Simulation summary

Cu₃Mg₂P [P6₃/mmc, no. 194] | r2SCAN+D3(BJ) | density of states within about 0.4 eV of the Fermi level: 0.191 states/eV per atom
BaGd2PdO5 [P4/mbm] | hybrid DFT (HSE06) (remark: doubtful: it includes the strain energy of another functional's geometry) | formation energy: -2.74 eV/atom
CdSbTl, (010)-cut slab, about 10 Å thick, with mercury in place of the outermost thallium | vdW-DF-C09 | work function: 4.32 eV
C₂N₃Sc₈ [C2/m, no. 12], B_C, site fraction 1/4 | hybrid DFT (HSE06) (remark: doubtful: the average over energy may be far from the value at the Fermi level itself, and can even change the other way) | density of states within about 0.4 eV of the Fermi level: 0.240 states/eV per atom
C₄MoWZr₂ [P2/m, no. 10], v_C[0] (next to 1 Mo, 2 W and 3 Zr), 32-atom supercell, referenced to the pure elements | DFT (r2SCAN) | formation energy: 0.35 eV
GaMg₃ [P6̄m2, no. 187], v_Ga[0], Mg-rich environment, 48 atoms per supercell | hybrid DFT (HSE06) (remark: doubtful: it includes the strain energy of another functional's geometry) | formation energy: 0.25 eV
Zr2TiNi9 [P4/mmm] | r2SCAN+rVV10 (remark: doubtful: the average over energy may be far from the value at the Fermi level itself, and can even change the other way) | density of states within about 0.4 eV of the Fermi level: 0.746 states/eV per atom
AsCrRh [P31m, no. 157], vanadium at the Cr position, site fraction 1/9 | DFT (PBEsol) (remark: not the ground state; doubtful) | substitution energy: -0.97 eV
Ba₂O₆TiZr [Fm3̄m, no. 225], Sc_Zr, site fraction 1/4 | MACE-MPA-0 (machine-learned potential) | substitution energy: 1.22 eV
Pb2SnSTe2 [P3m1], (11-20) surface, 8.8 Å film | MS1 (remark: doubtful: it includes the strain energy of another functional's geometry) | surface energy: 0.20 J/m2
trirutile nickel antimonate | hybrid DFT (HSE06) | lattice constant a: 4.656 Å | lattice constant c: 9.220 Å | density: 6.617 g/cm³ | mean distance to the nearest neighbour: 1.982 Å | shortest distance between two atoms: 1.970 Å [expt.: a = 4.641, c = 9.219 Å (trirutile)]
Rh₂SnY₃(110) [P4/mmm, no. 123], 9.5 Å thick film | DFT (PBEsol) | density of states within about 0.2 eV of the Fermi level: 0.741 states/eV per atom
Ge₄LaNi₆ [P6̄m2, no. 187], Zn_Ge (9-fold site), site fraction 1/12 | r2SCAN+SOC (remark: doubtful: it includes the strain energy of another functional's geometry) | substitution energy: 0.86 eV
Rb₂S₆Tb₃Tl [C2/m, no. 12] | MACE-MPA-0+D3(BJ) (machine-learned potential) | bulk modulus: 43 GPa
PbSe₅Sr₄(100) [I4/m, no. 87], 14.7 Å thick film | DFT (r2SCAN) | ionization potential: 4.45 eV
Cu₂LaMgSi₂ [C2/m, no. 12] | DFT (LDA) | density of states within about 0.4 eV of the Fermi level: 0.364 states/eV per atom
AlIrMo₄Nb₂ [Pm, no. 6], v_Nb[0] (site 1 of 2), 32-atom supercell, referenced to the pure elements | PET-OMAD-S (machine-learned potential) (remark: doubtful: the cell isn't fully relaxed) | formation energy: 3.47 eV
AuTiZr₂ [P4/mmm, no. 123], Zr_Ti[0], 32-atom simulation cell | hybrid DFT (HSE06) | density of states within about 0.4 eV of the Fermi level: 0.659 states/eV per atom
NbS₄Ta [C2/m, no. 12] | rev-vdW-DF2 | density of states within about 0.4 eV of the Fermi level: 0.668 states/eV per atom | energy of mixing from TaS2 and NbS2 in the P63/mmc structure: -1.898 meV/atom
GaI₂ (gallium diiodide) [C2, no. 5] | hybrid DFT (HSE06) | computed smallest direct gap: 3.482 eV
K4As3PH4 [P1] | PET-MAD-S 1.6 (machine-learned potential) | shear modulus (Hill average): 5.16 GPa | Young's modulus (Hill average): 13.46 GPa | highest zone-centre vibration of the computed cell: 2121 cm⁻¹ | energy of mixing from KPH and KAsH in the P1 structure: 4.807 meV/atom | Poisson's ratio (Hill average): 0.304 | longitudinal speed of sound in a polycrystal: 2.939 km/s
BaGa₃Ni(100) [I4mm, no. 107], 6.6 Å thick film | DFT (r2SCAN) | mean distance to the nearest neighbour: 2.617 Å | distance between the film's outermost nuclei: 4.912 Å | shortest distance between two atoms: 2.376 Å
ZrV2 [P63/mmc], Ti substituting for V (site 2 of 2), 1 in 24 | SOGGA (remark: doubtful: it includes the strain energy of another functional's geometry) | substitution energy: 0.36 eV
AlFe₂Ti [P4/mmm, no. 123] | v2-sregTM (remark: doubtful: the average over energy may be far from the value at the Fermi level itself, and can even change the other way) | spin polarisation near the Fermi level: -53.02 %
MoN₂Zr(101̄0) [P31m, no. 157], 6.0 Å thick film | DFT (r2SCAN) | computed band gap: 0.00 eV
Al₄Ir₂RhTi [R3̄m, no. 166], Ga_Al (8-fold site), site fraction 1/16 | PBEsol+DMFT (remark: not the ground state) | largest lasting moment of a d shell in the paramagnet: 0.874 μB | largest instantaneous moment of a d shell: 1.814 μB
At₃CsK₂ [P3̄m1, no. 164] | DFT (r2SCAN) | computed band gap: 3.58 eV
NbNi₅ [P1̄, no. 2] | DFT (r2SCAN) | volume: 11.5 Å³/atom
S₃SeZr₂ [C2/m, no. 12], freestanding sheet, 2-layer | r2SCAN+D3(BJ) | ionization potential: 6.41 eV [expt.: ZrS1.5Se0.5 (alloy, P-3m1): ionisation energy = 6.74 eV ((001) face, photoemission threshold)]
S₄SnY₅(100) [I4/m, no. 87], 13.3 Å thick film | r2SCAN+D3(BJ)-ATM (remark: doubtful) | density of states within about 0.2 eV of the Fermi level: 0.449 states/eV per atom
SnAsTe3 [R3m], sheet, 1 layer | vdW-DF2 | computed band gap: 0.00 eV
Hf₃N₈Sc₅ [R3̄m, no. 166], C_N (next to 2 Hf and 4 Sc), site fraction 1/16 | DFT (PBEsol) | density of states within about 0.4 eV of the Fermi level: 0.177 states/eV per atom